DFT results

rhombohedral barium titanium oxide [R3m] was studied in PET-OMAD-S (machine-learned potential), where its cell volume per atom equals 12.8 Å3/atom. Measurements on BaTiO3 (R3m) find a volume of 12.84 Å³/atom (diffraction).
Within PET-OMat-S (machine-learned potential), Eu2Fe4AsP3 [Amm2] is found to have a cell volume per atom of 15.8 Å3/atom.
Within PBEsol, Ta$_{8}$MnMo [P$\bar{1}$] (at 5 GPa) is found to have a cell volume per atom of 16.3 Å3/atom.
Within rVV10, InGa$_{3}$Sb$_{4}$Se$_{4}$ [Cm] is found to have a cell volume per atom of 31.4 Å3/atom.
Within HISS, ScAgCuIn [F$\bar{4}$3m] is found to have a cell volume per atom of 17.9 Å3/atom.
ScNiRhSi$_{2}$ [I$\bar{4}$m2] was studied in HSE06, where its cell volume per atom equals 14.4 Å3/atom.
powellite (calcium molybdenum oxide) (-1.5% uniaxial strain along [110]) was studied in HSE06, where its cell volume per atom equals 13.0 Å3/atom. In the lab, unstrained CaMoO4 (I41/a) shows a volume of 12.99 Å³/atom (298 K, diffraction).
Au$_{4}$AgSn$_{3}$ [Pmm2] was studied in r2SCAN, where its cell volume per atom equals 22.2 Å3/atom.
Within mBEEF, Na$_{3}$SeH [Pm$\bar{3}$m] is found to have a cell volume per atom of 17.7 Å3/atom.
Ta2NbAu [P4/mmm] was studied in PBEsol, where its cell volume per atom equals 17.4 Å3/atom.
K2CuF2Br2 [C2/m] was studied in MACE-MPA-0 (machine-learned potential), where its cell volume per atom equals 23.8 Å3/atom.
Within rigid-ion Morse (force field), rock-salt ZnO [Fm-3m] (-0.75% biaxial strain in the (110) plane) is found to have a cell volume per atom of 9.0 Å3/atom. Experimentally, unstrained ZnO (P63mc) has a volume of 11.90 Å³/atom (298 K, diffraction).